Calculated properties

In the lab, Si (Fd-3m) shows a volume of 20.02 Å³/atom (298 K, diffraction). According to r²SCAN+rVV10, silicon in C2/m has a volume of 21 Å³ per atom.

According to r2SCAN, InLa4Te3 in I4/mmm has a volume of 35 Å³ per atom.

According to HSE06, CuFrO in Cmcm has a volume of 28 Å³ per atom.

According to PET-OMAD-S (machine-learned potential), V4Sr5O15 in P-3m1 has a volume of 12 Å³ per atom.

According to rVV10, W2Se3Te in P2/m has a volume of 23 Å³ per atom.

At the PBEsol level, SnScGe2 in Cmcm shows a volume of 20 Å³ per atom.

According to PBEsol, FeRbO6I in P312 has a volume of 15 Å³ per atom.

At the PET-OMat-S (machine-learned potential) level, AlIn4As3Sb2 in R3m shows a volume of 31 Å³ per atom.

According to PBEsol, lutetium oxyselenide in P-3m1 has a volume of 16 Å³ per atom.

According to PBEsol, Hf2N2Se in Immm has a volume of 17 Å³ per atom.

At the HSE06 level, TlCs2As in P2_1/m shows a volume of 43 Å³ per atom.

At the PET-MAD-S 1.6 (machine-learned potential) level, GaAl3Au2Cu2Ta16 in I422 shows a volume of 17 Å³ per atom.